Calculated properties

r2SCAN+rVV10 predicts that AgPt₃ [P6̄m2] has a DOS within ~0.4 eV of EF of 1.039 states/eV per atom.
HSE06 predicts that Zr substituting for Y in YB4 [P4/mbm] (1 in 8) has a DOS within ~0.4 eV of EF of 0.097 states/eV per atom.
HSE06 gives Cu₃Ag₅ [P4/mmm] a DOS within ~0.4 eV of EF of 0.244 states/eV per atom.
mBEEF gives a Pb-on-Sn substitution in SnGa₃Pt₄Sr₂ [P4̄m2] (1 of 4 replaced) a DOS within ~0.4 eV of EF of 0.455 states/eV per atom.
PBEsol predicts that trimanganese silicide (Mn₃Si) [Fm3̄m] (remark: doubtful) has a DOS within ~0.4 eV of EF of 0.946 states/eV per atom, a spin polarization ratio near the Fermi energy of 67.00 % and a maximum atom-resolved spin moment of 2.192 μ_B. In experiments on it, the ordered moment is 1.72 μB (single crystal, for Mn, single-crystal neutron diffraction).
PBEsol predicts that Al₃AgCu₂ [P4/mmm] has a DOS within ~0.4 eV of EF of 0.311 states/eV per atom.
r2SCAN+SOC gives V5GaB2 [I4/mcm] a DOS within ~0.4 eV of EF of 0.571 states/eV per atom.
SG4 predicts that Pd₃Ir₂ [R3̄m] has a DOS within ~0.4 eV of EF of 1.284 states/eV per atom.
LDA gives Ag₁₆Ca₆N [Im3̄m] a DOS within ~0.4 eV of EF of 0.369 states/eV per atom.
HSE12 predicts that a Ga-on-Al substitution in β1-AlCu₃ [Fm3̄m] (1 of 8 replaced) has a DOS within ~0.4 eV of EF of 0.213 states/eV per atom.
r2SCAN+SOC predicts that Al₂Cu₈NiRu [P3m1] has a DOS within ~0.4 eV of EF of 0.530 states/eV per atom.
LDA predicts that a Sb-on-Fe substitution in L12 Pd₃Fe (dopant: Sb, 11.1%) has a DOS within ~0.4 eV of EF of 1.059 states/eV per atom, a spin polarization ratio near the Fermi energy of -51.66 %, a total spin moment ms of the cell of 33.91 μ_B and a maximum atom-resolved spin moment of 3.326 μ_B.
LDA predicts that Ti₅MgN₆ [C2/m] has a DOS within ~0.4 eV of EF of 0.324 states/eV per atom.
LDA predicts that a neutral native Sn interstitial in SnCuSb [P3m1] (27-atom supercell) has a DOS within ~0.4 eV of EF of 0.439 states/eV per atom.
r²SCAN predicts that As substituting for O in Mg2VO4 [Fd-3m] (1 in 16) has a DOS within ~0.4 eV of EF of 0.228 states/eV per atom, a spin polarization ratio near the Fermi energy of 97.12 %, a total spin moment ms of the cell of 3 μ_B and a maximum atom-resolved spin moment of 1.214 μ_B.
r²SCAN predicts that SnNiSb [R3̄m] has a DOS within ~0.4 eV of EF of 0.485 states/eV per atom.
HSE06 predicts that a Cr-on-Cu substitution in L12 Cu₃Pt (1 of 24 replaced) has a DOS within ~0.4 eV of EF of 0.248 states/eV per atom, a spin polarization ratio near the Fermi energy of 8.03 %, a total spin moment ms of the cell of 3.748 μ_B and a maximum atom-resolved spin moment of 3.570 μ_B.
HSE06 predicts that a neutral Ge vacancy (5-fold site) in SnMg₄Sr₂Ge₃ [P4̄m2] (30-atom supercell) has a DOS within ~0.4 eV of EF of 0.191 states/eV per atom.
r2SCAN-L gives neutral Ag on the Pd site (site 1 of 3) in AgPd₃Se₆ [R3] (40-atom supercell) (remark: doubtful) a DOS within ~0.4 eV of EF of 0.487 states/eV per atom.
r2SCAN+rVV10 gives NiGa5 [I4/mcm] (remark: doubtful) a DOS within ~0.4 eV of EF of 0.228 states/eV per atom.
PBEsol predicts that a neutral O interstitial in Ag₈Ni [I4/mmm] (27-atom supercell) has a DOS within ~0.4 eV of EF of 0.419 states/eV per atom, a spin polarization ratio near the Fermi energy of -1.47 %, a total spin moment ms of the cell of 0.181 μ_B and a maximum atom-resolved spin moment of 0.127 μ_B.
SOGGA gives Y substituting for Sr (16-fold site) in Sr5Ga9 [R-3m] (1 in 10) a DOS within ~0.4 eV of EF of 0.403 states/eV per atom.
r2SCAN+SOC gives a Ga-on-B substitution in Ni₄CaB [P6/mmm] (1 of 6 replaced) a DOS within ~0.4 eV of EF of 0.838 states/eV per atom.
PBEsol gives BaSr3Pd [Pm-3m] a DOS within ~0.4 eV of EF of 0.869 states/eV per atom.
r²SCAN predicts that neutral Fe on the Co site (next to 2 Co, 2 Fe, 2 Mn and 6 Ni) in Ni₆Co₃Fe₂Mn [P2/m] (24-atom supercell) has a DOS within ~0.4 eV of EF of 0.680 states/eV per atom, a spin polarization ratio near the Fermi energy of -57.88 %, a total spin moment ms of the cell of 38.18 μ_B and a maximum atom-resolved spin moment of 3.474 μ_B.
PBEsol gives a neutral Sn vacancy (12-fold site) in Sn₂Cu₅Sc [P4/mmm] (32-atom supercell) a DOS within ~0.4 eV of EF of 0.378 states/eV per atom.
HSE06 predicts that AlFe₈Ti₃ [P3m1] (remark: doubtful) has a DOS within ~0.4 eV of EF of 0.356 states/eV per atom, a spin polarization ratio near the Fermi energy of -8.25 % and a maximum atom-resolved spin moment of 2.739 μ_B.
PBEsol gives a neutral H interstitial in PdSr₂Ba₂ [P4/mmm] (30-atom supercell) a DOS within ~0.4 eV of EF of 0.798 states/eV per atom.
LDA gives a Sn-on-Co substitution (site 1 of 2) in orthorhombic dicobalt silicide (1 of 16 replaced) a DOS within ~0.4 eV of EF of 0.882 states/eV per atom, a total spin moment ms of the cell of 0.013 μ_B and a maximum atom-resolved spin moment of 0.003 μ_B.
LDA predicts that Sn₆AuPd₈ [R3̄] has a DOS within ~0.4 eV of EF of 0.404 states/eV per atom.
HSE06 predicts that I substituting for Te in Pd5Ag2Te [I4mm] (1 in 4) has a DOS within ~0.4 eV of EF of 0.301 states/eV per atom.
HISS gives an Al-on-Cu substitution in tetragonal CuSrO₂ (dopant: Al, 8.33%) (remark: doubtful: the cell isn't fully relaxed) a DOS within ~0.4 eV of EF of 0.124 states/eV per atom.